Compound	Symmetry	lab value	Functional	Calculated band-gap energy [eV]
CuTaO3	No. 12	CuTaO3 (R-3c): band gap = 2.23 eV (powder, diffuse reflectance)	DFT-HSE06	2.98
ordered Sc0.125Al0.875N	No. 8	-	r2SCAN+rVV10	4.63